{"compound": "AuAg2Sn4", "space_group": "C2/m, no. 12", "system": "(001) plane strained biaxially by -1.5%", "method": "HSE", "calculated electronic band gap [eV]": 0.00}
{"compound": "C12O12Ru4S4", "space_group": "I-43m, no. 217", "system": "external pressure of 1.5 GPa", "method": "DD-r²SCANH", "calculated electronic band gap [eV]": 4.53}
{"compound": "Sr3N2", "space_group": "C2/m, no. 12", "method": "GGA-PBEsol", "calculated electronic band gap [eV]": 0.74}
{"compound": "U2Cu4Bi5", "space_group": "I4/mmm, no. 139", "method": "r²SCAN+SOC", "remark": "not the ground state", "calculated electronic band gap [eV]": 0.00}
{"compound": "Cl", "space_group": "Cmce, no. 64", "method": "MGGAC", "calculated electronic band gap [eV]": 3.66}
{"compound": "CaF2", "space_group": "Fm-3m", "method": "GLLB-SC", "calculated electronic band gap [eV]": 12.88, "measured": "band gap = 11.6 eV (band edge from absorption shoulder above the 11.2 eV exciton peak, VUV optical spectroscopy)"}
{"compound": "CuGaSi2O6", "space_group": "R3, no. 146", "method": "HSE", "calculated electronic band gap [eV]": 2.40}
{"compound": "InS", "space_group": "Pnnm, no. 58", "system": "+1% [001] uniaxial strain", "method": "HSE", "calculated electronic band gap [eV]": 2.55, "measured": "unstrained InS (orthorhombic, Pnnm): band gap = 1.9 eV"}
{"compound": "C26H16O2", "space_group": "P21/c", "system": "at 1 GPa", "method": "vdW-DF2", "calculated electronic band gap [eV]": 1.86}
{"compound": "BaTiSe3", "space_group": "P3m1, no. 156", "method": "GW (G₀W₀@PBEsol)", "calculated electronic band gap [eV]": 1.13, "measured": "BaTiSe3 (P31c): band gap = 0.2 eV (lowest absorption edge in polarised infrared transmission)"}
{"compound": "CdAsP", "space_group": "C2, no. 5", "method": "HSEsol", "calculated electronic band gap [eV]": 0.00}
{"compound": "Pd2Cu13", "space_group": "P-1, no. 2", "system": "(001) plane strained biaxially by +3%", "method": "HISS", "calculated electronic band gap [eV]": 0.00}
{"compound": "Mo3Pt12Al", "space_group": "P4/mmm", "method": "GGA-PBEsol", "calculated electronic band gap [eV]": 0.00}
{"compound": "Rb2WBr2I4", "space_group": "I4/mmm, no. 139", "method": "r²SCAN", "remark": "doubtful: a missing or small moment may come from starting with too little spin, or none", "calculated electronic band gap [eV]": 0.00}
{"compound": "TaNbAs2", "space_group": "Imm2", "system": "-1.2% biaxial strain in the (001) plane", "method": "HSE", "calculated electronic band gap [eV]": 0.00}
{"compound": "SrLa2Te2F4", "space_group": "I4/mmm, no. 139", "system": "uniaxially strained by +2% along [001], zero transverse strain", "method": "HSE12s", "calculated electronic band gap [eV]": 1.37}